When tetragonal AlKTe$_{2}$ [I4/mcm] (-2% isotropic strain within the (001) plane) is calculated with PBEsol (remark: without LO-TO splitting), the highest Γ-point phonon frequency is 336 cm-1.
When orthorhombic CdSe$_{4}$Zn$_{3}$ [Amm2] is calculated with PBE+D4 (remark: without LO-TO splitting), the highest Γ-point phonon frequency is 239 cm-1.
When rhombohedral Sb (+1.5% [11-20] uniaxial strain) is calculated with PBE (remark: without LO-TO splitting), the highest Γ-point phonon frequency is 143 cm-1. Measurements on Sb (R-3m) find a highest zone-centre phonon of 150 cm⁻¹ (at room temperature, by Raman spectroscopy, on crystalline antimony of 99.999% purity).
We ran PBE on rhombohedral Li$_{3}$NbSTe$_{3}$ [R3m] (remark: without LO-TO splitting) and found that its highest Γ-point phonon frequency is 442 cm-1.
We ran LDA on trigonal Ce$_{2}$Se$_{6}$Zr [P-3m1] (remark: without LO-TO splitting) and found that its highest Γ-point phonon frequency is 212 cm-1.
When rock-salt AsIn is calculated with PET-OMat-S (machine-learned potential) (remark: without LO-TO splitting), the highest Γ-point phonon frequency is 94 cm-1. Experiment gives AsIn (F-43m) a highest zone-centre phonon of 217 cm⁻¹ (at room temperature, by Raman scattering).
We ran rev-vdW-DF2 on rock-salt CTa [Fm-3m] (remark: without LO-TO splitting) and found that its highest Γ-point phonon frequency is 551 cm-1.
We ran PET-OMAD-S+D3(BJ) (machine-learned potential) on tetragonal InN$_{4}$ScY$_{2}$ [I4/mmm] (+1% isotropic strain within the (110) plane) (remark: without LO-TO splitting) and found that its highest Γ-point phonon frequency is 517 cm-1.
When monoclinic GeO$_{6}$Ti$_{2}$ [C2] is calculated with MACE-MPA-0 (machine-learned potential) (remark: without LO-TO splitting), the highest Γ-point phonon frequency is 882 cm-1.
We ran PET-OMat-S+D3(BJ) (machine-learned potential) on rhombohedral BaI$_{3}$K [R-3] (remark: without LO-TO splitting) and found that its highest Γ-point phonon frequency is 113 cm-1.
When hexagonal CSi [P6$_{3}$/mmc] (P = 2 GPa) is calculated with vdW-DF2 (remark: without LO-TO splitting), the highest Γ-point phonon frequency is 973 cm-1. Experimentally, CSi (3C (zinc blende), F-43m) at ambient pressure has a highest zone-centre phonon of 797.5 cm⁻¹ (292 K, FTIR reflectance).
When B1 CTi is calculated with GFN1-xTB (tight binding) (remark: without LO-TO splitting), the highest Γ-point phonon frequency is 379 cm-1.